Simulation summary

MnSeO3 (manganese selenite) (space group Pnma) | r2SCANh | computed smallest direct band-gap energy E_g,dir 4.33 eV | density ρ 4.95 g/cm3 | energy relative to competing phases 34 meV atom⁻¹
In8Se12S3 (space group C2/c) | HSE06 | computed smallest direct band-gap energy E_g,dir 2.23 eV | bandgap calculated with spin–orbit coupling (SOC) 2.16 eV
BaTi(AsO4)2 (space group C2/m) | HSE06 | computed smallest direct band-gap energy E_g,dir 4.39 eV
Mg2Cd2TeSe3 (space group C2) | HSE06 | computed smallest direct band-gap energy E_g,dir 2.39 eV | bandgap calculated with spin–orbit coupling (SOC) 2.22 eV
Zn3N2 (space group Ia-3) | r2SCANh | computed smallest direct band-gap energy E_g,dir 0.77 eV | density ρ 6.53 g/cm3 | energy relative to competing phases -39 meV atom⁻¹; vs measured: density = 6.22 g/cm³ (cubic D5_3 type); Zn3N2 (anti-bixbyite, Ia-3): optical gap = 1.49 eV (direct; sputtered polycrystalline film with about 5 at.% oxygen, Tauc plot)
zinc-blende ZnS | HSE06 | computed smallest direct band-gap energy E_g,dir 3.38 eV; vs measured: band gap = 3.67 eV (sphalerite)
orthorhombic lead zirconate | BEEF-vdW | computed smallest direct band-gap energy E_g,dir 2.86 eV
Y4C3 (space group I-43d) | r2SCAN | computed smallest direct band-gap energy E_g,dir 0.80 eV | bandgap calculated with spin–orbit coupling (SOC) 0.79 eV
InNbO4 (indium niobate) (space group P2/c) | HSE06 | computed smallest direct band-gap energy E_g,dir 4.96 eV
β1-potassium hexafluorouranate(IV) | HSE06 | computed smallest direct band-gap energy E_g,dir 3.57 eV | bandgap calculated with spin–orbit coupling (SOC) 3.24 eV
FeTiO3 (iron(II) titanate) (space group Cc) | r2SCAN+U | computed smallest direct band-gap energy E_g,dir 1.77 eV
trirutile LiTaWO6 | HSE06 | computed smallest direct band-gap energy E_g,dir 4.57 eV
CrOF (space group Pmmn) | r2SCAN | computed smallest direct band-gap energy E_g,dir 2.03 eV
Zn2BeO3 (space group Imm2) | HSE06 | computed smallest direct band-gap energy E_g,dir 3.59 eV
Cs3GaSe3 (space group P21/c) | r2SCAN | computed smallest direct band-gap energy E_g,dir 2.75 eV
MgZrF6 (magnesium hexafluorozirconate) (space group Fm-3m) | r2SCAN0 | computed smallest direct band-gap energy E_g,dir 10.57 eV | density ρ 3.05 g/cm3 | energy relative to competing phases -3 meV atom⁻¹
Ba2CaO3 (space group P-3m1) | HSE06 | computed smallest direct band-gap energy E_g,dir 3.79 eV
DyHfF7 (space group P21) | r2SCAN (remark: 4f levels left out) | computed smallest direct band-gap energy E_g,dir 7.64 eV
ZnAlPS (space group R3m) | HSE06 | computed smallest direct band-gap energy E_g,dir 1.80 eV
LiGe3P3 (space group Pbam) | HSE06 | computed smallest direct band-gap energy E_g,dir 1.64 eV | bandgap calculated with spin–orbit coupling (SOC) 1.42 eV
RbLiSe (space group P4/nmm) | HSE06 | computed smallest direct band-gap energy E_g,dir 3.35 eV | bandgap calculated with spin–orbit coupling (SOC) 3.15 eV
CuNbO3 (space group C2/m) | HSE06 | computed smallest direct band-gap energy E_g,dir 2.43 eV | density ρ 4.83 g/cm3 | energy relative to competing phases 12 meV atom⁻¹; vs measured: smallest direct gap = 2.09 eV (powder, diffuse reflectance)
Nowotny–Juza lithium zinc phosphide | HSE06 | computed smallest direct band-gap energy E_g,dir 2.58 eV
ZnSiSb2 (space group I-42d) | r2SCAN+rVV10 | computed smallest direct band-gap energy E_g,dir 1.02 eV
RbInO (space group C2/m) | HSE06 | computed smallest direct band-gap energy E_g,dir 1.75 eV | bandgap calculated with spin–orbit coupling (SOC) 1.17 eV
Ti2Sn3O10 (space group P42/mnm) | HSE06 | computed smallest direct band-gap energy E_g,dir 3.77 eV | bandgap calculated with spin–orbit coupling (SOC) 3.77 eV
BaCuScSe3 (space group Cmcm) | HSE06 | computed smallest direct band-gap energy E_g,dir 1.74 eV | bandgap calculated with spin–orbit coupling (SOC) 1.35 eV
Hg3In2Se6 (space group C2) | HSE06 | computed smallest direct band-gap energy E_g,dir 1.01 eV | bandgap calculated with spin–orbit coupling (SOC) 0.91 eV | density ρ 6.71 g/cm3 | energy relative to competing phases 3 meV atom⁻¹
In2SbAs (space group P-4m2) | HSE06 | computed smallest direct band-gap energy E_g,dir 0.14 eV; vs measured: InAs0.50Sb0.50 (alloy, zinc blende, F-43m): band gap = 0.11 eV (film, 5 K, magneto-infrared transmission)
LiTl3Mo2O8 (space group P63mc) | HSE06 | computed smallest direct band-gap energy E_g,dir 5.04 eV | bandgap calculated with spin–orbit coupling (SOC) 4.71 eV | density ρ 6.10 g/cm3 | energy relative to competing phases 0 meV atom⁻¹
AgMg2GaTe4 (space group I-42m) | HSEsol | computed smallest direct band-gap energy E_g,dir 2.13 eV | bandgap calculated with spin–orbit coupling (SOC) 1.89 eV | density ρ 4.87 g/cm3 | energy relative to competing phases 12 meV atom⁻¹
LiLa(CN2)2 (space group P21/m) | HSE06 | computed smallest direct band-gap energy E_g,dir 4.40 eV